Simulation summary

Q: What does PBEsol give for CdHgZn2S4 (space group #156)?
A: The effective mass of electrons is 0.10 m₀.

Q: What does PBEsol give for an isolated sheet of TaWS2Se2 (uniaxial ΔL/L0 = -0.8% along the in-plane direction orthogonal to a shortest lattice vector)?
A: The lattice parameter along the a axis is 3.301 Å, the unit cell dimension b is 5.658 Å, the mean nearest-neighbor separation is 2.451 Å, the distance between the outermost atomic planes is 3.442 Å, the shortest W–X distance (X in the first shell) is 2.391 Å and the distance from tungsten to the furthest atom in its first coordination sphere is 2.545 Å.

Task: estimate the LDA result for Be2YN2Cl (space group P-6m2) (-0.8% biaxial strain in the (0001) plane) (remark: doubtful).
Answer: harmonic average of the effective mass of holes over crystal directions 1.091 m₀

Q: What does PBE give for Ba3Ti2PbO9 (space group #38) (at p = 8 GPa) (remark: doubtful)?
A: The harmonic average of the effective mass of holes over crystal directions is 1.373 m₀.

Q: What does PBE+D3(BJ) give for Nb2W2S7Se (space group #6) (-3.6% axial strain in the [100] direction)?
A: The distance from selenium to the furthest atom in its first coordination sphere is 2.572 Å and the average strain perpendicular to the loading direction is 0.652 %.

Q: What does LAK give for CrNbCSi (space group R3m) (+2% biaxial strain in the (0001) plane)?
A: The electronic DOS in a window of about ±0.2 eV centered on the Fermi energy is 0.444 states/eV per atom, the avg. Fermi velocity vF is 4.365 10⁵ m/s, the DOS spin polarization near EF is -15.48 % and the maximum site-projected spin moment is 2.125 Bohr magnetons.

Task: estimate the r2SCAN result for Ta2NbC3 (space group P-6) (on the lattice of Ta2NbN3).
Answer: electronic DOS in a window of about ±0.2 eV centered on the Fermi energy 0.635 states/eV per atom

Q: What does PBEsol give for cubic BaZrO3 (at p = 12 GPa)?
A: The volume is 13.8 A^3/atom.
In experiments on BaZrO3 (Pm-3m) at ambient pressure, the volume is 14.73 Å³/atom (diffraction).